crystal	symmetry	case	functional	volume [Å³ per atom]	observed
Sr₄CaTe₅	I4/mmm	-	PET-OMat-S (machine-learned potential)	37.0	-
anatase TiO₂	I4₁/amd	-	PBEsol	11.3	volume 11.36 Å³/atom (diffraction)
Ni3In2Sn	P6/mmm	-	SCAN+rVV10	16.6	-
Ba₂LiAuAs₂	P6̄m2	(101̄0)-plane biaxial strain: +2%	r2SCAN+rVV10	27.7	-